Formula	Space group	Case	Functional	Remark	Result	expt.
YGaN$_2$	I4$_1$/amd, No. 141	-	LDA	-	reciprocal of the direction-averaged inverse hole effective mass 0.546 m_0	-
AuGaSSe	-	2D slab	LDA	-	density of states within about 0.2 eV of the Fermi energy 0.929 states/eV per atom	-
ScInAl$_2$N$_4$	P2/m, No. 10	-	WC	doubtful	reciprocal of the direction-averaged inverse hole effective mass 0.540 m_0	-
LaYScAlO6	R3	+2.4% biaxial strain in the (10-10) plane	PET-MAD-S 1.6 (machine-learned potential)	-	average volume per atom 12.1 Å³/atom	-
MoWCo$_4$	F$\bar{4}$3m, No. 216	-	PBEsol	-	density of states within about 0.2 eV of the Fermi energy 1.682 states/eV per atom; spin polarization around the Fermi energy -12.04 %; largest atomic spin magnetic moment 0.357 μ_B	-
Sn$_2$TiS$_6$	-	2D slab	LDA	-	computed band-gap energy 0.35 eV	-
AuCuIn$_4$	I422, No. 97	-	MACE-MPA-0 (machine-learned potential)	-	lowest optical-branch frequency at the BZ center (negative for an imaginary mode) 43.25 cm⁻¹	-
NaCl-type MgTe	-	-1% uniaxial strain along [111]	HSE06@PBE	-	computed minimum direct band gap 3.140 eV	unstrained MgTe (F-43m): band gap 3.5 eV (quoted in the Experimental column of Table 1)
Ga$_4$Se$_3$S	P3m1, No. 156	-	PBE+D3(BJ)	-	CBM effective mass 0.13 m_0	-
Au2ZnGeS4	I-42m	-	PBEsol	-	E$_f$ -0.23 eV per atom	-
MnFeCo2	P4/mmm	-	PBE	-	magnetic moment per atom 2.24 Bohr magnetons per atom	-
IrO2	P42/mnm	-	r2SCAN	-	density of states within about 0.2 eV of the Fermi energy 0.478 states/eV per atom	-
ScInO3	R3c	-	PET-OMAD-S (machine-learned potential)	without LO-TO splitting	highest optical phonon frequency at Γ 615 cm⁻¹	-
LiAlTaP$_3$	Ama2, No. 40	+4.5% shear strain between [001] and [010]	PBEsol	-	mean NN distance 2.386 Å; shortest Li–X distance (X in the first shell) 2.492 Å; maximum first-shell Li–neighbour separation r$_{max}$ 2.593 Å	-
Mn2CoB2O6	Pnnm	-	PBE+U	-	largest atomic spin magnetic moment 4.640 μ_B	-
alpha-quartz SiO$_2$	P3$_2$21, No. 154	-	CHGNet 0.3.0 (machine-learned potential)	-	average volume per atom 13.8 Å³/atom	volume 12.56 Å³/atom (diffraction)
Co$_3$Ni$_3$Sn$_4$TeS$_3$	Cm, No. 8	-1.6% uniaxial strain along [010]	PET-OMAD-S (machine-learned potential)	-	average volume per atom 15.9 Å³/atom	-
NbCrMo	P3m1, No. 156	-	MACE-MPA-0 (machine-learned potential)	-	average volume per atom 15.1 Å³/atom	-
Au$_4$Pb$_2$P$_3$Sb	Cm, No. 8	+2% uniaxial strain along [100]	PBEsol	-	a-axis length 11.84 Å; lattice parameter b 3.360 Å; length of lattice vector c 11.54 Å; calculated density 10.26 g/cm3; mean NN distance 2.441 Å; shortest Au–X distance (X in the first shell) 2.296 Å	-
TaMoS2Se2	P-6m2	+3% uniaxial strain along [1-100]	PBE+D3(BJ)	-	average volume per atom 19.6 Å³/atom	-
PdNiGeSi	P21/m	+3% biaxial strain in the (001) plane	PBE	-	a-axis length 5.652 Å; lattice parameter b 3.553 Å; length of lattice vector c 5.903 Å; calculated density 7.447 g/cm3; mean NN distance 2.402 Å; shortest Pd–X distance (X in the first shell) 2.474 Å	-
Cs$_2$PtAuO$_6$	Fm$\bar{3}$m, No. 225	at 20 GPa	PBEsol	-	density of states within about 0.2 eV of the Fermi energy 0.922 states/eV per atom	-
ZrSi3CGe3	R3m	-	r2SCAN	-	density of states within about 0.2 eV of the Fermi energy 0.155 states/eV per atom	-
rhombohedral NbAlCr2Se6	R3, No. 146	-	LDA	doubtful: it includes the strain energy of another functional's geometry	E$_f$ -0.57 eV per atom	-
GeBiSbSe4	I-4m2	-	PBEsol	-	a-axis length 5.708 Å; length of lattice vector c 11.17 Å; calculated density 6.566 g/cm3; mean NN distance 2.808 Å	-
MgZnTe$_2$	Pmc2$_1$, No. 26	-	PBE	-	calculated density 4.472 g/cm3; mean NN distance 2.714 Å; a-axis length 4.469 Å; lattice parameter b 7.793 Å; length of lattice vector c 7.354 Å; mean distance between the tellurium site and the 4 closest atoms 2.751 Å	-
CdZnCl$_4$	I$\bar{4}$, No. 82	-1.5% biaxial strain in the (100) plane, other dimensions held	HSE06@PBE	-	computed band-gap energy 4.97 eV	-
WMo$_3$	P2/m, No. 10	+4.5% uniaxial strain along [100]	PET-OMat-S (machine-learned potential)	-	average volume per atom 16.1 Å³/atom	-
CaPbZr2O6	P4mm	-	SevenNet-0 (machine-learned potential)	-	average volume per atom 15.0 Å³/atom	-
V$_3$Sb$_7$	Im$\bar{3}$m, No. 229	on the lattice of Mo3Sb7	PBEsol	-	density of states within about 0.4 eV of the Fermi energy 0.917 states/eV per atom	-
Ga5AlNSb5	Cm	-	PBE	-	E$_f$ 0.00 eV per atom	-
GaAl$_2$P$_3$	P3m1, No. 156	-	revPBE+D3(BJ)	-	computed minimum direct band gap 2.314 eV	-